Simulation summary

HSE03 run on PbSe, sheet, on the lattice of SnSe finished: CBM depth below vacuum = 2.89 eV
rev-vdW-DF2 run on WNbS3Se, 2D sheet (remark: doubtful) finished: electron work function = 6.00 eV
PET-OMat-S (machine-learned potential) run on MgPb2S2Se (Imm2) finished: volume = 25.2 Å³/atom
DFT (PBE) run on tantalum pentoxide (Cmmm), uniaxial [100] strain of -3% finished: longest Ta–neighbour distance in the first coordination sphere = 2.265 Å, average Poisson strain = 0.933 %
PBE+U run on Na4Li2FeO4 (sodium lithium iron oxide) (P4_2/nmc) finished: volume = 12.2 Å³/atom
DFT (LDA) run on tetradymite-type Sb2SeTe2, biaxial ε_∥ = -0.75%, (0001) plane finished: volume = 29.0 Å³/atom; vs experiment: unstrained Sb2SeTe2 (R-3m): volume 30.32 Å³/atom (302 K, diffraction)
SevenNet-0+D3(BJ) (machine-learned potential) run on In2GaAlO6 (P-6m2), +1.5% uniaxial strain along [0001] finished: strain energy per atom = 1.523 meV per atom, tension-positive uniaxial stress = 2.865 GPa
rev-vdW-DF2 run on Ge4SSe2Te (Pm), -0.5% biaxial strain in the (001) plane finished: longest Ge–neighbour distance in the first coordination sphere = 2.614 Å, strain along the (001) plane normal = 0.205 %
DFT (PBEsol) run on Hf2SnGeO8 (P2) finished: formation energy per atom = -2.63 eV per atom
DFT (PBEsol) run on barium titanate (P6_3/mmc) finished: formation energy per atom = -3.19 eV per atom; vs experiment: BaTiO3 (P4mm): formation enthalpy -1659.8 kJ/mol (298 K)
DFT (PBE) run on CuPt-ordered In2PAs finished: formation energy per atom = -0.24 eV per atom
DFT (r2SCAN) run on In2Ga3AlSb6 (indium gallium aluminum antimonide) (P3m1) finished: lowest zone-center optical phonon frequency (negative if imaginary) = 26.63 cm⁻¹
DFT (LDA) run on W3MoS8 (tungsten molybdenum sulfide) (P-6m2), uniaxial [0001] strain of -1.2% finished: calculated E_gap = 0.69 eV; vs experiment: Mo0.25W0.75S2 (alloy, P63/mmc): optical gap 1.9 eV (1 layer, reflectance contrast at room temperature)
DFT (r2SCAN) run on RuIr2NiSi8 (ruthenium iridium nickel silicide) (Cm) finished: N(E) within ~0.4 eV of E_F = 0.338 states/eV per atom
PET-MAD-S 1.6 (machine-learned potential) run on In4AlP2Sb3 (R3m) finished: lowest zone-center optical phonon frequency (negative if imaginary) = 28.44 cm⁻¹
PW91 run on InBP2 (P-4m2) finished: lowest zone-center optical phonon frequency (negative if imaginary) = 116.1 cm⁻¹
DFT (PBEsol) run on Ca2TiFeO6 (calcium titanium iron oxide) (P4/mmm) finished: magnetic moment per atom = 0.33 Bohr magnetons per atom
PET-MAD-S 1.6+D3(BJ) (machine-learned potential) run on GaAl3N4 (gallium aluminum nitride) (Pm), strained +3.6% in shear between [100] and [010] finished: strain energy per atom = 4.740 meV per atom, shear stress τ = 3.991 GPa
rigid-ion Morse (force field) run on CaZrO3 (R-3) finished: incompressibility = 142 GPa; vs experiment: CaZrO3 (Pnma): bulk modulus 154 GPa (high-pressure diffraction)
DFT (r2SCAN) run on Ta4VN5 (tantalum vanadium nitride) (P-6m2), biaxial ε_∥ = +1.6%, (0001) plane finished: strain along the (0001) plane normal = -0.513 %
DFT (r2SCAN) run on ScYN2 (scandium yttrium nitride) (P3m1) finished: directional harmonic mean hole mass ⟨1/m_h*⟩⁻¹ = 0.460 m₀
DFT (PBEsol) run on Pd-Cu-Ni-Sn compound PdCuNiSn (Pmm2) finished: cell parameter a = 4.363 Å, lattice constant b = 5.430 Å, c lattice constant = 4.740 Å, ρ = 10.27 g/cc, nearest-neighbor distance averaged over all atoms = 2.655 Å
TPSS run on Al4Se3S (P3m1) finished: calculated E_gap = 1.33 eV
DFT (PBEsol) run on Mg2SSe (P-4m2), uniaxial [001] strain of +0.8% finished: lowest zone-center optical phonon frequency (negative if imaginary) = 95.86 cm⁻¹, mean electronic dielectric constant ε_∞ = 4.436, n_∞ (orientational average) = 2.106, birefringence Δn (n_e − n_o) = 0.002